Calculated properties

[GGA-PBEsol] Ge₂PBr, neutral V_{Ge} (5-fold site) in a sheet, 32-atom simulation cell, biaxially strained in-plane by +2%: thickness t measured between outermost atomic centres = 8.397 Å, mean outward relaxation of the nearest neighbours around the defect = 0.028 Å, displacement d_max of the most displaced host atom = 0.369 Å
[GGA-PBE] W₃Mo(0001) slab (R3̄m, #166), film thickness 4.6 Å (remark: doubtful): E_vac − EF = 3.96 eV
[WC] Pd3Au2CuSn6 (P-3m1), Ga substituting for Au, 25% Ga: electronic density of states near the Fermi level (within about 0.4 eV) = 0.407 states/eV per atom
[vdW-DF-C09] TiWO₅(1 0 0) slab (Pmn2₁, #31), film thickness 7.6 Å: theoretical direct gap Eg,dir = 2.246 eV
[rev-vdW-DF2] boron nitride (P6̄m2, #187), neutral V_{B} (site 2 of 2), supercell of 36 atoms (remark: doubtful: the moment doesn't fit the electron count, so bands are partly filled on this k-mesh): cell spin magnetic moment = 1.765 Bohr magnetons, largest on-site spin moment = 0.346 Bohr magnetons
[rev-vdW-DF2] rock-salt indium nitride(0 0 1) slab, film thickness 13.9 Å (remark: doubtful): E_vac − EF = 4.50 eV
[SevenNet-0 (machine-learned potential)] cubic K₂Sn₂O₃, neutral V_{K}, 28-atom cell, μi = μi(pure element): defect formation energy = 1.76 eV
[GGA-PBEsol] tantalum pentoxide(0 1 0) slab (Cmmm, #65), film thickness 19.7 Å: electron affinity χ = 4.80 eV; vs experimental value: Ta2O5 (phase not stated): electron affinity 3.3 eV
[GGA-PBEsol] GaAlNAs (P3m1), (11-20) surface, 8.8 Å film: specific surface energy = 0.03 J m⁻²
[GGA-PBEsol] FePtGeSi(1 0 0) slab (P2₁, #4), film thickness 14.2 Å (remark: doubtful): E_vac − EF = 4.71 eV
[r2SCAN+D3(BJ)] W2Mo2S7Se (P3m1): lattice constant a = 3.185 Å, c-axis length = 24.89 Å
[GGA-PBE] CdHgSeTe (R3m): lattice constant a = 4.549 Å, c-axis length = 22.27 Å
[GGA-PBEsol] Th₃Al₂ (P4/mbm, #127): electronic density of states near the Fermi level (within about 0.4 eV) = 1.072 states/eV per atom
[HSE06@PBE] rutile tin dioxide(1 0 0) slab, film thickness 9.7 Å (remark: doubtful: the step to a band edge, which was taken from another method's bands, may not hold here): theoretical band-gap energy = 2.82 eV; vs experimental value: bulk SnO2 (rutile, P42/mnm): band gap 3.5 eV
[GGA-PBEsol] lithium zirconium nitride(101̄1) slab (P3̄m1, #164), film thickness 7.5 Å: electron affinity χ = 2.42 eV
[LDA] 3R-niobium diselenide: electronic density of states near the Fermi level (within about 0.2 eV) = 0.893 states/eV per atom, mean Fermi velocity ⟨vF⟩ = 2.567 10⁵ m/s
[PBE+D3(BJ)] SnPtSe₄ (C2/m, #12): mean interlayer d-spacing = 5.494 Å
[AM05] alpha-zirconium (P6₃/mmc, #194), Nb_{Zr}, 1-in-36 replacement: electronic density of states near the Fermi level (within about 0.4 eV) = 1.223 states/eV per atom
[r²SCAN] WTaO₄(1 0 0) slab (P4̄2₁m, #113), film thickness 9.9 Å: electron affinity χ = 5.01 eV
[PET-OMAD-S (machine-learned potential)] LaLuB₁₂ (Fm3̄m, #225): formation energy from the elements = -0.26 eV per atom
[RPBE] TiNbSi₄ (Amm2, #38): electronic density of states near the Fermi level (within about 0.2 eV) = 0.410 states/eV per atom
[GGA-PBEsol] CsK₃SeS₅ (Cm, #8): atomic volume = 28.0 Å3/atom
[rev-vdW-DF2] W₂MoS₅Se (Cm, #8) (remark: doubtful: it includes the strain energy of another functional's geometry): formation energy from the elements = -0.95 eV per atom
[GGA-PBE] Rb₂MnS₂ (Ibam, #72), Ba_{Rb}, x_Ba = 12.5%: lattice constant a = 7.059 Å, b lattice parameter = 13.28 Å, c-axis length = 6.322 Å, average nearest-neighbor distance at the 10-coordinate dopant site = 3.468 Å, relative change in volume per atom = -2.678 %
[GGA-PBE] LT-TiPtGe(1 1 0) slab, film thickness 8.5 Å: specific surface energy = 1.87 J m⁻²
[GGA-PBEsol] TaAl, (110) film, about 12 Å thick ({100} on the underlying cubic axes), with In for the outermost Al: E_vac − EF = 4.11 eV
[HSE] ThMnSe₃ (Cmcm, #63), P_{Se} (5-fold site), x_P = 8.33% (remark: not the ground state): cell spin magnetic moment = 19 Bohr magnetons, largest on-site spin moment = 4.290 Bohr magnetons
[r²SCAN] Mg₃CdSnSiO₈ (R3m, #160): ΔH_mix relative to Mg₄SnSiO₈ (F4̄3m) and Cd₄SnSiO₈ (F4̄3m) = 36.58 meV atom⁻¹
[r²SCAN] Sn₂GeSi₂ (Imm2, #44): electronic density of states near the Fermi level (within about 0.4 eV) = 0.075 states/eV per atom
[r²SCAN] RuCoSi₄(1 1 0) slab (C2/m, #12), film thickness 7.1 Å: electronic density of states near the Fermi level (within about 0.2 eV) = 0.424 states/eV per atom
[GGA-PBE] barium nonahydridorhenate (P6₃/mmc, #194): density ρ = 4.768 g/cm³, average nearest-neighbor distance = 1.797 Å, lattice constant a = 5.255 Å, c-axis length = 9.688 Å, Ba–neighbour distance averaged over the 18 closest atoms = 2.865 Å; vs experimental value: density 4.86 g/cm³, a = 5.287, c = 9.323 Å (powder, X-ray diffraction)
[LDA] Cs₃OI (P6₃/mmc, #194): electron band mass = 0.28 mₑ